When hexagonal Ta3WN4 (P-6m2, No. 187) is calculated with PBEsol, the volume is 10 Å³/atom.

We ran LC-ωPBE on Ba2AuP (R3m) and found that its calculated band gap is 5.1 eV.

When rhombohedral GaAl2BP4 (R3m, No. 160) is calculated with PET-OMat-S (machine-learned potential), the lowest optical phonon at the zone centre (negative if imaginary) is 75.88 cm⁻¹.

We ran PET-OMat-S+D3(BJ) (machine-learned potential) on rhombohedral Sr4Te3 (R-3m, No. 166) (at p = 2 GPa) (remark: without LO-TO splitting) and found that its highest zone-center phonon frequency is 159 cm-1.

When monoclinic Mn2GaC (C2/m, No. 12) is calculated with PBEsol (remark: doubtful: it relaxed to a cell whose proportions differ from the given one's by over 8%), the density of states within about 0.2 eV of the Fermi level is 0.775 states/eV per atom, the mean Fermi velocity is 2.355 10⁵ m/s, the spin polarisation near the Fermi level is -43.04 %, the shear modulus (Hill average) is 73.52 GPa, the Young's modulus (Hill average) is 194.5 GPa and the elastic constant C11 is 297.5 GPa.

When Li4CaBi2 (R-3m) is calculated with PBEsol, the formation energy is -0.7 eV/atom.

We ran PBEsol on tetragonal ZrIr2Zn (P4/mmm, No. 123) ((110) biaxial strain, ε = +1.5%) (remark: without LO-TO splitting) and found that its highest zone-center phonon frequency is 223 cm-1.

When Ti2GeO6 (P-31m) is calculated with PBEsol, the static dielectric constant is 71.

When Pd2Cu2Zn (I4/mmm) is calculated with r²SCAN-L, the density of states within about 0.2 eV of the Fermi level is 0.249 states/eV per atom.

When chalcopyrite AgTlSe2 ((100) biaxial strain, ε = -0.75%) is calculated with HSE06, the energy relative to the unstrained cell is 0.406 meV/atom and the mean in-plane stress, positive in tension is -0.307 GPa.

When trigonal Ge2Si (P3m1, No. 156) (-2.25% biaxial strain in (0001), no Poisson relaxation) is calculated with PET-OMat-S (machine-learned potential), the energy relative to the unstrained cell is 13.13 meV/atom and the mean in-plane stress, positive in tension is -4.337 GPa.

We ran PBEsol on TaNb2W3 (P2/m) and found that its density of states within about 0.4 eV of the Fermi level is 0.734 states/eV per atom and its highest zone-centre vibration of the computed cell is 270.6 cm⁻¹.

When α-SrSiO3 (C2/c, No. 15) ((100) biaxial strain, ε = -1.6%) is calculated with vdW-DF-C09, the calculated smallest direct gap is 4.800 eV.

When triclinic BaAuF5 (P-1, No. 2) is calculated with PBEsol (remark: without LO-TO splitting), the highest zone-center phonon frequency is 582 cm-1.

When rhombohedral CdCN2 (R-3m, No. 166) is calculated with HSE06, the lattice constant a is 3.578 Å, the lattice constant c is 14.53 Å, the density is 4.715 g/cm³, the mean distance to the nearest neighbour is 1.516 Å, the shortest distance from C to its first shell of neighbours is 1.226 Å and the longest distance from C to its first shell of neighbours is 1.226 Å. Experimentally, it has a = 3.532, c = 14.555 Å (diffraction).

When In (R-3m) is calculated with PBEsol, the density of states within about 0.2 eV of the Fermi level is 0.517 states/eV per atom, the Drude plasma energy (mean over directions) is 9.794 eV, the Drude plasma energy (in the basal plane) is 9.517 eV, the Drude plasma energy (along c) is 10.33 eV, the resistivity times mean free path, ρλ (mean over directions) is 7.464 10⁻¹⁶ Ω m² and the resistivity times mean free path, ρλ (in the basal plane) is 7.867 10⁻¹⁶ Ω m². When In (I4/mmm) is measured, the plasma energy is 10.9 eV (unrestricted Drude plus two-Lorentz fit).

We ran r²SCAN+D3(BJ) on orthorhombic GeAsSe (Pnna, No. 52) (+1.5% strain applied along the [010] axis) and found that its longest distance from As to its first shell of neighbours is 2.471 Å and its mean transverse strain is -0.430 %.

We ran r²SCAN+D3(BJ)-ATM on orthorhombic SbSeCl (Cmc21, No. 36) and found that its volume is 28 Å³/atom.

We ran PBEsol on hexagonal La2O (P63mc, No. 186) and found that its elastic constant C44 is 7.37 GPa, its Poisson's ratio (Hill average) is 0.363, its longitudinal speed of sound in a polycrystal is 3.270 km/s, its transverse speed of sound in a polycrystal is 1.518 km/s and its elastic Debye temperature is 175.1 K.

When tetragonal Ga4PAs2Sb (P-4m2, No. 115) is calculated with HISS, the calculated band gap is 1.5 eV.

We ran PBEsol on monoclinic K4CaSnSe2Te2 (Pm, No. 6) and found that its mean electron effective mass is 0.75 m_e.

We ran WC on AuSiAs (R3m) (+3% uniaxial strain along [11-20], other dimensions held) and found that its calculated band gap is 0.6 eV.

We ran HSE06 on Mg2RuGa3 (R-3m) (remark: without LO-TO splitting) and found that its highest zone-center phonon frequency is 315 cm-1.

We ran rSCAN on ScAlCO (R-3m) (remark: doubtful: it includes the strain energy of another functional's geometry) and found that its formation energy is -2.0 eV/atom.